Simulation summary

[DFT (PBEsol)] Cu3Ni3C2 (copper nickel carbide) (R32, No. 155): volume = 10.1 Å³/atom
[DFT (PBEsol)] Y6WS12 (yttrium tungsten sulfide) (R-3, No. 148), -2.4% equibiaxial strain in (0001): volume = 21.8 Å³/atom
[DFT (PBEsol)] Ag2SSeTl2 (Ima2, No. 46): volume = 23.5 Å³/atom
[PET-OMAD-S (machine-learned potential)] PtSbSe (Pmn2_1, No. 31): volume = 22.1 Å³/atom
[r2SCAN meta-GGA] intermetallic Ca2Pd6Ga (C2/m, No. 12), +1% strain applied along the [100] axis: volume = 18.1 Å³/atom
[HSE06 hybrid DFT] WRu3CoSi5 (tungsten ruthenium cobalt silicide) (P4mm, No. 99), -2.4% equibiaxial strain in (001): volume = 11.8 Å³/atom
[PET-OMat-S+D3(BJ) (machine-learned potential)] ordered AlSb0.5P0.5 (I-42d, No. 122), at p = 1 GPa: volume = 25.1 Å³/atom
[HSE06 hybrid DFT] Mg2Co2Si (P4/mbm): volume = 13.8 Å³/atom
[DFT-LDA] Ag2HgSe2SnTe2 (C2, No. 5): volume = 29.3 Å³/atom
[r2SCAN meta-GGA] K2SnI6 (potassium tin iodide) (P4/mnc, No. 128): volume = 42.5 Å³/atom
[HSE06 hybrid DFT] KTaO3 (Pm-3m), -0.5% biaxial strain in the (110) plane: volume = 12.6 Å³/atom [lab value: unstrained KTaO3 (Pm-3m): volume 12.69 Å³/atom (298 K, diffraction)]
[MACE-MPA-0 (machine-learned potential)] Pb3SnCd2Te6 (P-3m1), P-3m1 order with 0% unlike pairs: volume = 32.6 Å³/atom
[r2SCAN meta-GGA] delafossite CoO2Pd: volume = 10.2 Å³/atom
[r2SCAN meta-GGA] MgCdCu4O6 (magnesium cadmium copper oxide) (Pmm2, No. 25): volume = 10.8 Å³/atom
[PET-OMat-S (machine-learned potential)] S3Se2Sn2Zn3 (R3m, No. 160): volume = 26.4 Å³/atom
[DFT (PBEsol)] As3P2SbSc3Ti3 (Cm, No. 8): volume = 18.3 Å³/atom
[DFT (PBEsol)] Nb3FeCu (Fmmm): volume = 15.5 Å³/atom
[DFT (PBEsol)] Al2B3N7Sc2 (Imm2, No. 44): volume = 9.2 Å³/atom
[SevenNet-l3i5 (machine-learned potential)] FePdF6 (iron palladium fluoride) (R-3, No. 148): volume = 13.8 Å³/atom
[HSE06 hybrid DFT] intermetallic Cs4RbKBi2 (P-6, No. 174): volume = 55.0 Å³/atom
[HISS+SOC] Ta4IrCu3 (Pmmm), +2.25% uniaxial strain along [010]: volume = 15.1 Å³/atom
[DFT (PBEsol)] TiRhCu2 (I4/mmm): volume = 12.8 Å³/atom
[r2SCAN meta-GGA] Mg2Pb3S2Se3 (Imm2, No. 44): volume = 25.0 Å³/atom
[HSE06 hybrid DFT] AsCuTe3 (Cmc2_1, No. 36): volume = 28.2 Å³/atom
[DFT (PBEsol)] intermetallic VFe2Pt2 (C2/m, No. 12), -1% strain applied along the [010] axis (remark: doubtful): volume = 13.1 Å³/atom
[rev-vdW-DF2] ordered Sn0.5Si0.5C (R3m, No. 160): volume = 13.6 Å³/atom
[PET-OMat-S (machine-learned potential)] Nb3Au (Pm-3n): volume = 18.0 Å³/atom [lab value: volume 17.73 Å³/atom (diffraction)]
[DFT (PBEsol)] As2Ga4In3P5 (R3m, No. 160), +3% equibiaxial strain in (0001): volume = 24.1 Å³/atom
[DFT (PBEsol)] Ga2AlAs3 (gallium aluminum arsenide) (Cmc2_1, No. 36), ordered, space group Cmc21, 44% unlike pairs: volume = 22.8 Å³/atom
[HSE06 hybrid DFT] YCoIn (C2/m) (remark: doubtful: it relaxed to a cell whose proportions differ from the given one's by over 8%): volume = 20.3 Å³/atom
[r2SCAN+rVV10] W2CoPtSi2 (tungsten cobalt platinum silicide) (R-3m, No. 166): volume = 16.0 Å³/atom
[r2SCAN meta-GGA] Ni4O9P2 (Pnma, No. 62): volume = 11.5 Å³/atom